Calculated properties

[GGA-PBE] tetragonal RbICl4 (I4/mcm, #140): volume = 37.2 Å³ per atom
[HSEsol] tetragonal InMg2LiTe4 (I-4, #82): volume = 32.7 Å³ per atom
[HSEsol] tetragonal CdAgRbTe2 (I-4m2, #119): volume = 31.5 Å³ per atom
[GGA-PBE] rhombohedral SnSc3B4 (R-3m, #166), no spin: volume = 13.2 Å³ per atom
[GGA-PBE] cubic Co3MnN (Pm-3m, #221): volume = 10.6 Å³ per atom
[r²SCAN] orthorhombic LaAsS (Pnma, #62): volume = 24.3 Å³ per atom
[r²SCAN+U+rVV10] MnSO4 (Cmcm): volume = 11.9 Å³ per atom; vs experiment: volume = 12.09 Å³/atom (diffraction)
[GGA-PBE] cubic Cu3TeS4 (P-43m, #215): volume = 20.4 Å³ per atom
[r²SCAN+rVV10] monoclinic OsCaN2 (Cm, #8), no spin: volume = 11.2 Å³ per atom
[HSE] rhombohedral TaAlCa2O6 (R-3, #148): volume = 11.1 Å³ per atom
[r²SCAN] cubic iron monosilicide (FeSi) (F-43m, #216), no spin: volume = 16.5 Å³ per atom
[HSE] rhombohedral MgAgF3 (R-3, #148): volume = 13.7 Å³ per atom
[r²SCAN] orthorhombic Al2CuLu (Cmcm, #63): volume = 17.1 Å³ per atom
[r²SCAN+rVV10] cubic InTlCl2 (Fm-3m, #225): volume = 27.1 Å³ per atom
[r²SCAN+rVV10] tetragonal PdCsF3 (I4/mcm, #140): volume = 17.0 Å³ per atom
[HSEsol] orthorhombic BiMg2O6P (Cmcm, #63): volume = 12.1 Å³ per atom; vs experiment: BiMg2O6P (Pnma): volume = 12.25 Å³/atom (diffraction)